[DFT-r2SCAN] β-SnS (space group Cmcm), +1% (001) biaxial strain: elastic strain energy = 0.798 meV/atom, half-trace of the in-plane stress tensor (compression negative) = 0.562 GPa
[PET-OMAD-S (machine-learned potential)] Be2Hg2MgTe5 (space group R3m): elastic stiffness coefficient c44 = 13.36 GPa, Poisson's ratio (Voigt–Reuss–Hill average) = 0.343, longitudinal wave velocity of the polycrystalline aggregate = 3.243 km/s, polycrystalline transverse sound velocity = 1.587 km/s, ΘD (elastic) = 172.5 K
[HSE12s] TiSiO4 (space group Cmmm): computed electronic band gap = 3.00 eV
[r2SCAN+D3(BJ)] C7H7N5O2S (space group P-1): volume per atom = 10.4 Å3/atom; vs experimental value: volume 10.99 Å³/atom (296 K, diffraction)
[r2SCAN+rVV10] In2Co (space group Fddd), at p = 10 GPa: volume per atom = 16.4 Å3/atom; vs experimental value: In2Co (Fddd) at ambient pressure: volume 18.46 Å³/atom (diffraction)
[DFT-PBEsol] ψ-In2Au3, +0.8% (10-10) biaxial strain: volume per atom = 20.7 Å3/atom
[DFT-PBEsol] Mn2CdO4 (space group Imma): magnetic moment = 0.29 Bohr magnetons per atom
[mBEEF] BaSrTl2I6 (space group R3), +4.5% uniaxial strain along [0001]: effective mass of electrons = 1.25 mₑ
[DFT-r2SCAN] Al6Ag2NiMo (space group Amm2), at p = 9 GPa: volume per atom = 14.0 Å3/atom
[DFT-HSE06] Mo3Co3Ru2 (space group Pmm2): magnetic moment = 0.84 Bohr magnetons per atom
[DFT-PBEsol] Ru6PtCoSi8 (space group Pm): Ru-site bond length averaged over the 10 nearest neighbours = 2.626 Å
[r2SCAN+rVV10] C2H8N6NiS2 (space group P21/c), at 2 GPa (remark: doubtful: the result may have an error that comes from the set-up or the analysis): effective mass of electrons = 3.01 mₑ
[DFT-PBEsol] CrCo2 (space group Pnma) (remark: without LO-TO splitting): maximum zone-center phonon frequency (no LO-TO splitting) = 336 1/cm
[r2SCAN+SOC] Zn2CuAu (space group Pmmn), -2.4% (001) biaxial strain: average DOS within approximately ±0.2 eV of the Fermi level = 0.277 states/eV per atom
[SevenNet-0 (machine-learned potential)] Pt2NiCo21 (space group Immm), at p = 1.5 GPa: volume per atom = 11.2 Å3/atom
[HSE06+BSE] AlLuO3 (space group R3m), cell parameters taken from BiAlO3: median photon energy of the optical transitions = 8.188 eV